Simulation summary

Formula, Space group, System, Theory, Remark, Result, experiment
GeLi2PbS4, "I-42m, tetragonal", -, revPBE+D3, -, E_f -0.92 eV per atom, -
cesium hexafluorohafnate, "P-3m1, trigonal", -, DFT (r2SCAN), -, E_f -3.72 eV per atom, -
NaNO2, Imm2, -, MS2, -, bulk modulus B 29 GPa, "bulk modulus = 21.9 GPa (single crystal, X-ray diffraction in a diamond anvil cell)"
monoclinic copper germanium sulfide, -, -, PBE0, -, theoretical VBM–CBM gap 2.02 eV, "band gap = 1.65 eV (powder, 295 K, quantum-efficiency edge)"
rutile tin dioxide, -, -, revPBE+D3, -, bulk modulus B 180 GPa, "bulk modulus = 218 GPa (rutile, K' assumed 7)"
A15 Mo3Si, Pm-3n, -, BLYP, -, elastic stiffness constant C33 398 GPa; elastic stiffness constant C44 87.7 GPa; elastic stiffness constant C66 87.7 GPa, "C44 = 130 GPa (single crystal, nanoindentation)"
C, Fd-3m, -, r²SCAN+rVV10, -, bulk modulus B 454 GPa, "bulk modulus = 443 GPa (diamond, polycrystal, CVD diamond)"
chromium(II) fluoride, "P2_1/c, monoclinic", -, revPBE+D3, D3 may have made this false; in its own antiferromagnetic order, magnetic moment 0.00 μ_B/atom, -
orthorhombic sodium tetrafluoroborate, -, -, optB86b-vdW, -, average volume per atom 11.9 Å³/atom, volume = 12.11 Å³/atom (diffraction)
GaNTi2 MAX phase, -, -, "r²SCAN, at 300 K with vibrations", -, average volume per atom 13.0 Å³/atom, -
Li2In2SiS6, Cc, -, HSE06+D3, -, theoretical minimum direct band gap 3.27 eV, band gap = 3.61 eV (powder)
B2 nitinol, "Pm-3m, cubic", -, revPBE, -, lattice constant a 3.030 Å, a = 3.007 Å (B2)
rutile iridium oxide, -, -, "PET-OMATPES (a learned potential that was trained on r²SCAN), at its own relaxed structure and not DFT's", -, average volume per atom 10.8 Å³/atom, volume = 10.68 Å³/atom (diffraction)
cubic magnesium stannide, -, -, optB88-vdW, -, E_f -0.26 eV per atom, formation enthalpy = -78.4 kJ/mol
M-fergusonite samarium niobate, -, -, HSE06+D3, -, static εr 19.2, "static permittivity = 17.3 (polycrystal, 95.6% dense, Hakki-Coleman microwave resonator)"
MgO5Te2, "Pbcn, orthorhombic", -, r²SCAN+D4, -, average volume per atom 14.4 Å³/atom, "volume = 14.44 Å³/atom (295 K, diffraction)"
iron(II) bromide, "P-3m1, trigonal", -, DFT (PBEsol), -, average volume per atom 24.3 Å³/atom, "volume = 25.63 Å³/atom (293 K, diffraction)"
ClF6Na3Sn2, "R-3c, rhombohedral", -, BLYP, -, theoretical VBM–CBM gap 3.51 eV, band gap = 3.88 eV (UV-vis-NIR diffuse reflectance)
chalcopyrite zinc germanium phosphide, -, -, optB86b-vdW, -, elastic stiffness constant C33 122 GPa; elastic stiffness constant C44 63.9 GPa; elastic stiffness constant C66 63.1 GPa, -
LiGaO2, Pna21, -, HSE06+D3, -, isotropic modulus of rigidity 51.8 GPa; E_iso 133 GPa; effective isotropic Poisson ratio 0.283; elastic stiffness constant C11 191 GPa; elastic stiffness constant C12 79.9 GPa; elastic stiffness constant C13 63.0 GPa, -
rock salt calcium selenide, -, -, DFT (r2SCAN), -, E_f -2.32 eV per atom, formation enthalpy = -88 kcal/mol (298 K)
Ga2GeNa2S6, "Fdd2, orthorhombic", structure relaxed at the r²SCAN level, G0W0@r²SCAN, -, theoretical VBM–CBM gap 4.54 eV, band gap = 3.1 eV (orthorhombic)
Eu3S9Sb4, "Pnma, orthorhombic", -, hybrid DFT (HSE06), -, average volume per atom 25.0 Å³/atom, volume = 24.77 Å³/atom (diffraction)
siderite (iron carbonate), "R-3c, rhombohedral", -, revPBE+D3, D3 may have made this false, lattice constant a 4.712 Å; c 15.241 Å, "a = 4.689, c = 15.373 Å (siderite)"